Benchmark for Pr2Zn17 (R-3m)

Volume: lab: 16.58 Å³/atom (diffraction) | calculated: r²SCAN 16 Å³/atom; GGA-PBE 16.61 Å³/atom